compound  symmetry  case  method  remark  result  measured
ordered PbGe0.25Sn0.75  Cm  -  MACE-MPA-0 (machine-learned potential)  -  V/N 37 Å³/atom  -
Ge3SSe5  -  sheet, on the lattice of Pt3SSe5  LDA  -  average distance from each atom to its closest neighbor 2.522 Å; vertical height h between the lowest and highest atoms 2.957 Å; ⟨d⟩ from the Ge site to its 6 NNs 2.551 Å  -
ordered W0.5Mo0.5O3  P21  uniaxial strain ∥ [010]: -0.75%  PBEsol  -  V/N 14 Å³/atom  -
TaWCu6  P-6m2  -  PET-OMat-S (machine-learned potential)  -  formation enthalpy 0.3 eV per atom  -
Ta7Co6B8  P6/m  -  PBE  -  formation enthalpy -0.6 eV per atom  -
W2Re2S4TeSe3  Pm  pressurized to 0.5 GPa  PBE+D3(BJ)  -  d_max from Re to its first coordination shell 2.949 Å; volume change -0.952 %  -
Sb2AlP3  P-3m1  -  PBE  -  minimum optical phonon frequency ω_min at the Γ point (imaginary modes negative) -59.04 cm^-1  -
Sn2Si  Imma  uniaxial strain ∥ [010]: -0.5%  r²SCAN  -  d_max from Sn to its first coordination shell 2.786 Å; mean transverse strain ε_trans 0.118 %  -
WPCl  P-6m2  -  PBE+D3(BJ)  -  V/N 17 Å³/atom  -
Chevrel-phase Mo6PbS8  -  -  PBEsol  doubtful  DOS within ~0.4 eV of EF 0.473 states/eV per atom  -
Ag3Hg  Pm-3m  -  revPBE  -  DOS within ~0.2 eV of EF 0.255 states/eV per atom; Fermi-surface average of vF 13.29 10⁵ m/s  -
CSi5  P3m1  -  PBEsol  -  bulk modulus 101 GPa  -
ordered WSe0.25S1.75  R3m  ε_biax = +0.5% in the (0001) plane  LDA  -  energy difference ΔE with respect to the unstrained lattice 0.769 meV atom⁻¹; average in-plane stress (tensile positive) 1.484 GPa  -
VWO5  Pmc21  -  PBEsol  -  V/N 16 Å³/atom  -
TiSiO4  Cmmm  -  PBEsol+U  -  CBM effective mass 0.84 m_0  -
HfMoS3  P21/m  -  r²SCAN  doubtful: it includes the strain energy of another functional's geometry  formation enthalpy -1.3 eV per atom  -
Sr2ZrSnO6  P4/mbm  -  PBEsol  -  V/N 14 Å³/atom  -
Ga2B2N3P  Pmm2  at 2 GPa  PBE0  -  computed direct gap Eg,dir 3.626 eV  -
CaInAs  P63/mmc  -  LDA  without LO-TO splitting  highest optical phonon frequency at Γ 229 cm^-1  -
Y2Sc2GaN5  C2/m  -  r²SCAN  -  CBM effective mass 0.34 m_0  -
ordered TiTe1.5S0.5  -  2D form  PBEsol  -  DOS within ~0.2 eV of EF 0.630 states/eV per atom  -
antifluorite potassium hexabromoplatinate(IV)  -  -  r2SCAN+rVV10  doubtful  hole effective mass (harmonic mean over directions) 1.218 m_0  -
Ge3Si13  Pm  +1.5% biaxial strain in the (001) plane  PBE  -  computed direct gap Eg,dir 0.594 eV  -
mercurous sulfate (Hg2SO4)  P2/c  ε_biax = -2% in the (001) plane  vdW-DF2  -  V/N 18 Å³/atom  unstrained Hg2SO4 (P2/c): volume = 16.59 Å³/atom (295 K, diffraction)